{"compound": "m-Nb12O29", "method": "r²SCAN", "remark": "has imaginary modes; without LO-TO splitting", "highest-frequency Γ mode without LO–TO splitting [cm-1]": 956, "observed": "highest zone-centre phonon 985 cm⁻¹ (powder, 295 K, Raman)"}
{"compound": "Dy2ZnS4", "space_group": "Pnma", "method": "r²SCAN", "static εr": 13.6}
{"compound": "Ba2CrNbO6", "space_group": "P63/mmc", "method": "r²SCAN+U", "S11 + S12 at 0 K [1/TPa]": 3.34, "compliance coefficient S13 (0 K) [1/TPa]": -0.98, "compliance coefficient S33 (0 K) [1/TPa]": 4.14}
{"compound": "GeRuS", "space_group": "Pmn21", "system": "at 300 K", "method": "r²SCAN", "phononic part of the thermal conductivity for heat flow along the crystallographic a axis [W m⁻¹ K⁻¹]": 13, "phonon thermal conductivity along b [W m⁻¹ K⁻¹]": 16, "c-axis phonon thermal conductivity kph [W m⁻¹ K⁻¹]": 18}
{"compound": "matlockite-type SrBrF", "space_group": "P4/nmm", "system": "at 600 K", "method": "r²SCAN", "phonon frequency at which cumulative κ_lat reaches 50% of the total [cm-1]": 66, "phonon frequency at which cumulative κ_lat reaches 90% of the total [cm-1]": 156}
{"compound": "Cs2SeCl6", "space_group": "Fm-3m", "method": "r²SCAN+rVV10", "mean on-site interatomic force constant (IFC) for Cs [N/m]": 30, "mean on-site interatomic force constant (IFC) for Se [N/m]": 204, "mean on-site interatomic force constant (IFC) for Cl [N/m]": 57}
{"compound": "Pt5GaP", "space_group": "P4/mmm", "system": "electrons", "method": "r²SCAN+SOC", "remark": "The undoped crystal's own electrons and holes change the coefficient by 10 μV/K or more up to 10²¹ per cm³ at 300 K, up to 10²¹ at 600 K and up to 10²¹ at 900 K, and the second set's often at heavier doping and lower temperature too. Those values hang on the overlap, and on giving electrons and holes the same relaxation time. r2SCAN can close a real gap. HSE06 gives these bands no gap", "thermopower S with 1e+18 carriers/cm³ at 600 K [μV K⁻¹]": 0, "thermopower S with 1e+19 carriers/cm³ at 600 K [μV K⁻¹]": 0, "thermopower S with 1e+20 carriers/cm³ at 600 K [μV K⁻¹]": -1, "thermopower S with 1e+21 carriers/cm³ at 600 K [μV K⁻¹]": -10}
{"compound": "Ba2HoSbO6", "space_group": "Fm-3m", "method": "r²SCAN", "electronic contribution to the dielectric constant": 3.97, "ionic part of the relative permittivity": 17.1, "refr. index": 1.99, "birefringence Δn": 0.000, "R (below Eg)": 0.110, "high-frequency polarizability α∞ [Å³ per formula unit]": 17.7}
{"compound": "Mg2MnNbO6", "space_group": "P1", "system": "at 300 K", "method": "r²SCAN+U", "heat-carrier mean free path (median) [nm]": 40, "median group velocity vg of the heat carriers [km s⁻¹]": 4.2, "median phonon lifetime (heat-carrying modes) [ps]": 8.4}
{"compound": "Cu2(PO4)F", "space_group": "C2/c", "method": "r²SCAN", "upper limit of the phonon spectrum [cm-1]": 1139, "highest zone-centre LO frequency [cm-1]": 1139, "first moment of the normalized phonon density of states [cm-1]": 419, "θD (from mean phonon frequency) [K]": 803, "largest phonon DOS gap [cm-1]": 292, "energy of zero-point lattice vibrations [meV atom⁻¹]": 77.8}
{"compound": "SnNb2O6", "space_group": "R3m", "method": "r²SCAN", "ΔHf [eV/atom]": -2.56}
{"compound": "SrMoSiO5", "space_group": "C2/c", "method": "r²SCAN+U", "upper limit of the phonon spectrum [cm-1]": 986, "highest zone-centre LO frequency [cm-1]": 974, "first moment of the normalized phonon density of states [cm-1]": 408, "θD (from mean phonon frequency) [K]": 783, "largest phonon DOS gap [cm-1]": 115, "energy of zero-point lattice vibrations [meV atom⁻¹]": 75.9}
{"compound": "KCaBe2(BO3)2F", "space_group": "P-31c", "system": "hole-type charge carriers", "method": "HSE06+SOC", "maximum power factor divided by relaxation time at 300 K [×10¹⁰ W/(m K² s)]": 19, "maximum power factor divided by relaxation time at 600 K [×10¹⁰ W/(m K² s)]": 21, "maximum power factor divided by relaxation time at 900 K [×10¹⁰ W/(m K² s)]": 20}
{"compound": "AgAuS", "space_group": "P21/m", "system": "electron carriers", "method": "r²SCAN+SOC", "remark": "The undoped crystal's own electrons and holes change the coefficient by 10 μV/K or more up to 10¹⁸ per cm³ at 600 K and up to 10¹⁹ at 900 K, and the second set's often at heavier doping and lower temperature too. Those values hang on the gap, and on giving electrons and holes the same relaxation time. r2SCAN usually makes a gap too narrow. HSE06 gives these bands a gap of 0.75 eV", "thermopower S with 1e+18 carriers/cm³ at 300 K [μV K⁻¹]": -280, "thermopower S with 1e+19 carriers/cm³ at 300 K [μV K⁻¹]": -113, "thermopower S with 1e+20 carriers/cm³ at 300 K [μV K⁻¹]": -33}
{"compound": "Zn4B6O12Se", "space_group": "I-43m", "method": "r²SCAN", "heat capacity per unit mass at constant volume and 298 K [J/(g K)]": 0.553}
{"compound": "double perovskite Ca2MnWO6", "system": "at 300 K", "method": "r²SCAN+U", "κL [W m⁻¹ K⁻¹]": 3.7, "isotope-pure lattice thermal conductivity (LTC) [W m⁻¹ K⁻¹]": 3.7, "lattice thermal conductivity at a grain size of 100 nm [W m⁻¹ K⁻¹]": 2.9, "thermal diffusivity of the lattice [mm²/s]": 1.4, "isochoric heat capacity Cv [MJ/(m³ K)]": 2.72, "heat-capacity-weighted relative anharmonic linewidth (% of phonon frequency)": 2.9}